Computed values

Crystal	Space group	Method	Average volume per atom [Å^3/atom]	experiment
CeAgPO	R-3m	r2SCAN+rVV10	17.5	-
Gd4Al4O11	Pm	r2SCAN+rVV10	10.8	-
Y5Te7	C2/m	r2SCAN+rVV10	31.9	-
SmAuGa3	I4mm	r2SCAN meta-GGA	19.6	-
Sc5Pd4Si6	Immm	r2SCAN meta-GGA	16.6	volume 16.50 Å³/atom (293 K, diffraction)
SrHf3N4	R-3m	r2SCAN meta-GGA	12.8	-
HgGa4As4S	R3m	r2SCAN+rVV10	23.0	-
quadruple perovskite SmCu3Fe4O12	-	r2SCAN meta-GGA	9.7	volume 10.03 Å³/atom (100 K, diffraction)